Calculated properties

We ran LDA on Ni3InSn3 (space group Cm) (on the lattice of Ni3PdSn3) and found that its mean density of states in a window of roughly ±0.2 eV centred on EF is 0.422 states/eV per atom.
We ran GGA-PBEsol on MnCoFe (space group Pnma) (remark: without LO-TO splitting) and found that its highest Γ-point phonon frequency is 337 cm⁻¹.
When Bi₄InSe₇ (space group P3̄m1) (-1% isotropic strain within the (0001) plane) is calculated with r2SCAN+D3(BJ) (remark: doubtful: the average over energy may be far from the value at the Fermi level itself, and can even change the other way), the mean density of states in a window of roughly ±0.4 eV centred on EF is 0.232 states/eV per atom.
We ran MACE-MPA-0 (machine-learned potential) on Al₃NiHf₂ (space group R3̄m) and found that its C44 is 81.93 GPa, its ν_VRH is 0.239, its longitudinal wave speed cL in a polycrystal is 5.332 km/s, its transverse wave speed cT in a polycrystalline solid is 3.123 km/s and its θD from the mean sound velocity is 405.9 K.
We ran GGA-PBEsol on ZnBa₄O₅ (space group I4) and found that its me* is 0.39 m₀.
We ran MS1 on AlMn (space group Pm3̄m) and found that its calculated band gap is 0.00 eV.
When ψ-In₂Au₃ (+0.8% isotropic strain within the (101̄0) plane) is calculated with TM, the mean density of states in a window of roughly ±0.2 eV centred on EF is 0.277 states/eV per atom.
We ran GGA-PBEsol on Sr₂Pd₄As₃Pb (space group P4̄m2) (-2.25% isotropic strain within the (110) plane) (remark: doubtful) and found that its elastic strain energy is 7.507 meV atom⁻¹.
When Zn₅Cu₄ (space group I4/mmm) is calculated with vdW-DF-C09, the calculated band gap is 0.00 eV.
We ran r²SCAN on GaIn₄B₂P₇ (space group Imm2) (cell parameters taken from In₄GaB₂As₇) and found that its average nearest-neighbor distance ⟨dNN⟩ is 2.331 angstrom and its average distance from the P site to the atoms in its nearest-neighbour shell is 2.418 angstrom.
When pyrite PtN₂ (+1.6% (001) biaxial strain, out-of-plane dimension fixed) is calculated with TASK (remark: doubtful), the orientationally averaged effective hole mass (harmonic average) is 0.217 m₀.
When ZrIn₂C (space group P6₃/mmc) is calculated with HSE, the mean atomic volume is 18.9 Å3/atom.
When CaSc2In4 (space group I4/mmm) is calculated with GGA-PBEsol, the formation energy per atom is -0.46 eV per atom.
We ran HLE16 on Ca₂TeCl₂ (space group P3̄m1) and found that its mean clamped-ion dielectric constant is 3.798, its orientationally averaged refractive index in the long-wavelength limit is 1.949 and its ne − no is -0.136.
When SnZrBa₂O₆ (space group P4/mmm) is calculated with HSE, the calculated Eg (direct) is 5.361 eV. In the lab, BaZr0.5Sn0.5O3 (alloy, Pm-3m) shows a band gap of 4.2 eV (UV-vis diffuse reflectance at room temperature).
When FeGeOS (space group P4/nmm) is calculated with r2SCAN+rVV10, the spectral reflectance at 589 nm is 12.62 %, the real part of the complex refractive index at 589 nm is 2.065, the extinction coefficient k at 589 nm is 0.244, the real part of the complex refractive index at 193 nm is 1.905 and the extinction coefficient k at 193 nm is 1.167.